Computed values

compound  symmetry  method  remark  result  measured
BaSrN6Cl2  Pm  PBEsol  -  isotropic shear modulus μ (Hill approximation) 21.33 GPa; polycrystalline Young's modulus (Hill) 54.76 GPa; Γ-point frequency of the computational cell's topmost phonon branch 2144 1/cm; excess enthalpy over a mechanical mixture of P21/m BaN3Cl and P21/m SrN3Cl 5.591 meV atom⁻¹; ν_H 0.283; longitudinal acoustic velocity (polycrystalline average) 4.441 km/s  -
SnGe2Si2  No. 44  PET-MAD-S 1.6 (machine-learned potential)  -  isotropic shear modulus μ (Hill approximation) 37.98 GPa; polycrystalline Young's modulus (Hill) 95.71 GPa; ν_H 0.260; calculated Vickers hardness (empirical relation) 5.735 GPa; longitudinal acoustic velocity (polycrystalline average) 5.140 km/s; polycrystalline shear wave velocity 2.927 km/s  -
PbMg2SiP4  No. 82  PET-OMat-S (machine-learned potential)  -  isotropic shear modulus μ (Hill approximation) 28.60 GPa; polycrystalline Young's modulus (Hill) 73.76 GPa; elastic stiffness constant C11 85.89 GPa; elastic stiffness constant C12 44.50 GPa; elastic stiffness constant C13 46.98 GPa; elastic stiffness constant C33 77.05 GPa  -
barium zirconium lead oxide (Ba2ZrPbO6)  No. 225  SevenNet-l3i5 (machine-learned potential)  -  isotropic shear modulus μ (Hill approximation) 69.44 GPa; polycrystalline Young's modulus (Hill) 177.9 GPa; Γ-point frequency of the computational cell's topmost phonon branch 723.5 1/cm; ν_H 0.281; longitudinal acoustic velocity (polycrystalline average) 5.710 km/s; polycrystalline shear wave velocity 3.152 km/s  -
Cu2K2SeTe  No. 187  PET-MAD-S 1.6 (machine-learned potential)  -  isotropic shear modulus μ (Hill approximation) 22.26 GPa; polycrystalline Young's modulus (Hill) 55.11 GPa; elastic stiffness constant C11 91.78 GPa; elastic stiffness constant C12 33.70 GPa; elastic stiffness constant C13 13.20 GPa; elastic stiffness constant C33 42.57 GPa  -
Zn5SSe4  No. 119  Stillinger-Weber (force field)  -  isotropic shear modulus μ (Hill approximation) 29.88 GPa; polycrystalline Young's modulus (Hill) 78.49 GPa; elastic stiffness constant C11 108.1 GPa; elastic stiffness constant C12 45.33 GPa; elastic stiffness constant C13 55.08 GPa; elastic stiffness constant C33 104.3 GPa  -
In5P2As3  No. 119  GFN1-xTB (tight binding)  -  isotropic shear modulus μ (Hill approximation) 17.90 GPa; polycrystalline Young's modulus (Hill) 48.72 GPa; elastic stiffness constant C11 86.98 GPa; elastic stiffness constant C12 37.88 GPa; elastic stiffness constant C13 50.32 GPa; elastic stiffness constant C33 75.45 GPa  -
CrAlGa3  R-3m  HSE06  -  isotropic shear modulus μ (Hill approximation) 76.03 GPa; polycrystalline Young's modulus (Hill) 182.8 GPa; Γ-point frequency of the computational cell's topmost phonon branch 424.6 1/cm; ν_H 0.202; longitudinal acoustic velocity (polycrystalline average) 6.118 km/s; polycrystalline shear wave velocity 3.738 km/s  -
SnZn2SiAs4  No. 121  MACE-MPA-0 (machine-learned potential)  -  isotropic shear modulus μ (Hill approximation) 28.26 GPa; polycrystalline Young's modulus (Hill) 74.23 GPa; elastic stiffness constant C11 89.30 GPa; elastic stiffness constant C12 52.99 GPa; elastic stiffness constant C13 53.23 GPa; elastic stiffness constant C33 99.44 GPa  -
cesium magnesium bismuth bromide (CsMgBiBr6)  No. 149  PBEsol  -  isotropic shear modulus μ (Hill approximation) 4.71 GPa; polycrystalline Young's modulus (Hill) 12.58 GPa; elastic stiffness constant C11 23.81 GPa; elastic stiffness constant C12 12.67 GPa; elastic stiffness constant C13 9.44 GPa  -
B5N3Sb2  Imm2  PET-MAD-S 1.6 (machine-learned potential)  -  isotropic shear modulus μ (Hill approximation) 55.60 GPa; polycrystalline Young's modulus (Hill) 138.4 GPa; ν_H 0.245; longitudinal acoustic velocity (polycrystalline average) 5.622 km/s; polycrystalline shear wave velocity 3.268 km/s; θ_D from elastic constants 487.9 K  -
Fe3Rh intermetallic  No. 221  PET-OMat-S (machine-learned potential)  not the ground state  isotropic shear modulus μ (Hill approximation) 64.00 GPa; polycrystalline Young's modulus (Hill) 153.5 GPa; elastic stiffness constant C11 117.6 GPa; elastic stiffness constant C12 68.88 GPa; elastic stiffness constant C44 119.4 GPa; ν_H 0.199  -
AlGa3BSb5  No. 44  PBEsol  -  isotropic shear modulus μ (Hill approximation) 32.59 GPa; polycrystalline Young's modulus (Hill) 82.47 GPa; ν_H 0.265; calculated Vickers hardness (empirical relation) 4.920 GPa; longitudinal acoustic velocity (polycrystalline average) 4.354 km/s; polycrystalline shear wave velocity 2.461 km/s  -
lithium beryllium sulfide (Li2BeS2)  No. 72  PBEsol  -  isotropic shear modulus μ (Hill approximation) 25.28 GPa; polycrystalline Young's modulus (Hill) 64.28 GPa; Γ-point frequency of the computational cell's topmost phonon branch 606.9 1/cm; ν_H 0.272; longitudinal acoustic velocity (polycrystalline average) 6.329 km/s; polycrystalline shear wave velocity 3.545 km/s  -
MgCa2TeO6  No. 12  PBEsol  -  isotropic shear modulus μ (Hill approximation) 68.13 GPa; polycrystalline Young's modulus (Hill) 174.4 GPa; Γ-point frequency of the computational cell's topmost phonon branch 736.8 1/cm; ν_H 0.280; longitudinal acoustic velocity (polycrystalline average) 6.923 km/s; polycrystalline shear wave velocity 3.828 km/s  -
Ti5WIn2  I4/mmm  PET-OMat-S (machine-learned potential)  -  isotropic shear modulus μ (Hill approximation) 49.10 GPa; polycrystalline Young's modulus (Hill) 128.2 GPa; elastic stiffness constant C11 205.9 GPa; elastic stiffness constant C12 47.85 GPa; elastic stiffness constant C13 86.82 GPa; elastic stiffness constant C33 139.7 GPa  -
scandium copper aluminum germanide (Sc3CuAl3Ge2)  No. 189  PET-OMAD-S (machine-learned potential)  -  isotropic shear modulus μ (Hill approximation) 51.26 GPa; polycrystalline Young's modulus (Hill) 130.1 GPa; elastic stiffness constant C11 146.1 GPa; elastic stiffness constant C12 77.64 GPa; elastic stiffness constant C13 56.12 GPa; elastic stiffness constant C33 174.2 GPa  -
Be2Si2P3As  No. 5  PET-OMAD-S (machine-learned potential)  -  isotropic shear modulus μ (Hill approximation) 59.47 GPa; polycrystalline Young's modulus (Hill) 146.0 GPa; ν_H 0.227; longitudinal acoustic velocity (polycrystalline average) 7.556 km/s; polycrystalline shear wave velocity 4.488 km/s; θ_D from elastic constants 575.2 K  -
manganese gallium boride (Mn2GaB6)  No. 166  PET-OMat-S (machine-learned potential)  -  isotropic shear modulus μ (Hill approximation) 86.68 GPa; polycrystalline Young's modulus (Hill) 226.5 GPa; elastic stiffness constant C11 449.4 GPa; elastic stiffness constant C12 176.9 GPa; elastic stiffness constant C13 83.00 GPa; elastic stiffness constant C33 265.9 GPa  -
YScCu2 intermetallic  No. 225  PET-OMat-S (machine-learned potential)  -  isotropic shear modulus μ (Hill approximation) 27.61 GPa; polycrystalline Young's modulus (Hill) 73.88 GPa; elastic stiffness constant C11 111.3 GPa; elastic stiffness constant C12 58.38 GPa; elastic stiffness constant C44 28.40 GPa; ν_H 0.338  -
Sc2In3AlN6  C2/m  PET-OMAD-S (machine-learned potential)  -  isotropic shear modulus μ (Hill approximation) 105.5 GPa; polycrystalline Young's modulus (Hill) 267.3 GPa; ν_H 0.267; longitudinal acoustic velocity (polycrystalline average) 7.073 km/s; polycrystalline shear wave velocity 3.991 km/s; θ_D from elastic constants 587.4 K  -
Au4Cu intermetallic  No. 139  PET-OMat-S (machine-learned potential)  -  isotropic shear modulus μ (Hill approximation) 14.03 GPa; polycrystalline Young's modulus (Hill) 40.67 GPa; elastic stiffness constant C11 144.5 GPa; elastic stiffness constant C12 123.5 GPa; elastic stiffness constant C13 130.8 GPa; elastic stiffness constant C33 141.7 GPa  -
In2Ga2AsSbP2  Pm  PBEsol  -  isotropic shear modulus μ (Hill approximation) 32.26 GPa; polycrystalline Young's modulus (Hill) 82.46 GPa; Γ-point frequency of the computational cell's topmost phonon branch 353.2 1/cm; excess enthalpy over a mechanical mixture of Pm In2Ga2AsSb3 and Pm In2Ga2AsP3 8.328 meV atom⁻¹; ν_H 0.278; calculated Vickers hardness (empirical relation) 4.872 GPa  -
ZrRuSe  F-43m  PET-OMat-S (machine-learned potential)  -  isotropic shear modulus μ (Hill approximation) 76.49 GPa; polycrystalline Young's modulus (Hill) 195.3 GPa; elastic stiffness constant C11 235.4 GPa; elastic stiffness constant C12 101.0 GPa; elastic stiffness constant C44 83.39 GPa; ν_H 0.277  -
lutetium scandium vanadium oxide (LuScV2O8)  No. 82  PET-OMat-S (machine-learned potential)  -  isotropic shear modulus μ (Hill approximation) 48.59 GPa; polycrystalline Young's modulus (Hill) 131.7 GPa; elastic stiffness constant C11 264.3 GPa; elastic stiffness constant C12 129.1 GPa; elastic stiffness constant C13 98.43 GPa; elastic stiffness constant C33 203.8 GPa  -
ZrGeO4  No. 119  SevenNet-l3i5 (machine-learned potential)  -  isotropic shear modulus μ (Hill approximation) 49.94 GPa; polycrystalline Young's modulus (Hill) 135.9 GPa; elastic stiffness constant C11 264.4 GPa; elastic stiffness constant C12 90.47 GPa; elastic stiffness constant C13 128.5 GPa; elastic stiffness constant C33 234.7 GPa  -
lithium oxide (Li2O)  No. 225  PBEsol  -  isotropic shear modulus μ (Hill approximation) 71.20 GPa; polycrystalline Young's modulus (Hill) 166.3 GPa; elastic stiffness constant C11 209.5 GPa; elastic stiffness constant C12 20.36 GPa; elastic stiffness constant C44 58.82 GPa; ν_H 0.168  Young's modulus = 140 GPa (ceramic), C11 = 202 GPa (300 K, inelastic neutron scattering), C12 = 21.5 GPa (300 K, inelastic neutron scattering), C44 = 59 GPa (300 K, inelastic neutron scattering)
niobium palladium germanide (NbPdGe)  No. 107  SevenNet-l3i5 (machine-learned potential)  doubtful: it relaxed to a cell whose proportions differ from the given one's by over 8%  isotropic shear modulus μ (Hill approximation) 23.23 GPa; polycrystalline Young's modulus (Hill) 66.66 GPa; elastic stiffness constant C11 171.3 GPa; elastic stiffness constant C12 155.5 GPa; elastic stiffness constant C13 173.9 GPa; elastic stiffness constant C33 247.4 GPa  -
hafnium oxide (Hf4O)  No. 221  MACE-MPA-0 (machine-learned potential)  -  isotropic shear modulus μ (Hill approximation) 54.48 GPa; polycrystalline Young's modulus (Hill) 144.9 GPa; elastic stiffness constant C11 182.3 GPa; elastic stiffness constant C12 121.5 GPa; elastic stiffness constant C44 80.46 GPa; ν_H 0.330  -
ZrMn4Cu  F-43m  SevenNet-l3i5 (machine-learned potential)  -  isotropic shear modulus μ (Hill approximation) 59.50 GPa; polycrystalline Young's modulus (Hill) 162.4 GPa; elastic stiffness constant C11 258.4 GPa; elastic stiffness constant C12 170.6 GPa; elastic stiffness constant C44 72.94 GPa; Γ-point frequency of the computational cell's topmost phonon branch 292.4 1/cm  -
AlAsS3Se  No. 1  SevenNet-l3i5 (machine-learned potential)  -  isotropic shear modulus μ (Hill approximation) 8.85 GPa; polycrystalline Young's modulus (Hill) 21.12 GPa; ν_H 0.194; longitudinal acoustic velocity (polycrystalline average) 2.816 km/s; polycrystalline shear wave velocity 1.736 km/s; θ_D from elastic constants 192.2 K  -
barium tantalum oxide (BaTa2O6)  No. 55  N12  -  isotropic shear modulus μ (Hill approximation) 69.34 GPa; polycrystalline Young's modulus (Hill) 177.9 GPa; ν_H 0.282; longitudinal acoustic velocity (polycrystalline average) 5.329 km/s; polycrystalline shear wave velocity 2.934 km/s  -